Calculated properties

Formula & Symmetry & Theory & Remark & Heat of formation [eV per atom] & measured \\
\hline
ScAlO$_{3}$ perovskite & - & GGA-PBE & - & -3.3 & - \\
α-HGaO$_{2}$ & - & GGA-PBE & doubtful: it includes the strain energy of another functional's geometry & -1.5 & formation enthalpy -705.1 kJ/mol (powder, from solubility measurements and heat-capacity entropy) \\
YTaO$_{4}$ & P2$_{1}$ & GGA-PBEsol & doubtful: it includes the strain energy of another functional's geometry & -3.3 & YTaO4 (M' monoclinic, P2/c): formation enthalpy -2067 kJ/mol (powder, 298 K, oxide melt solution calorimetry with literature oxide enthalpies) \\
Al$_{6}$GaBAs$_{8}$ & P3m1 & PBE+D3 & doubtful: it includes the strain energy of another functional's geometry & -0.3 & - \\